According to PBEsol, ordered WGe0.75Si1.25 (No. 38) has an E_f of -0.27 eV per atom.

At the r²SCAN level, Al7BN8 (P3m1) shows an E_f of -1.48 eV per atom.

At the PBEsol level, Ba3PbS2O10 (No. 8) (remark: doubtful: it includes the strain energy of another functional's geometry) shows an E_f of -2.23 eV per atom.

At the revPBE level, CaZnCu4 intermetallic (No. 65) (remark: doubtful: it includes the strain energy of another functional's geometry) shows an E_f of -0.13 eV per atom.

At the PET-OMAD-S (machine-learned potential) level, a sheet of Ga6Te3Se2S shows an E_f of -0.41 eV per atom.

At the PET-OMat-S (machine-learned potential) level, NiAs-type CrSb shows an E_f of 0.11 eV per atom. Experimentally, it has a formation enthalpy of -6 kJ/mol (give or take 0.028, at 298 K, by direct synthesis calorimetry).

At the LDA level, Ti2CN (No. 166) shows an E_f of -1.58 eV per atom.

At the PBEsol level, vacancy-ordered double perovskite Cs2PtCl6 shows an E_f of -1.34 eV per atom.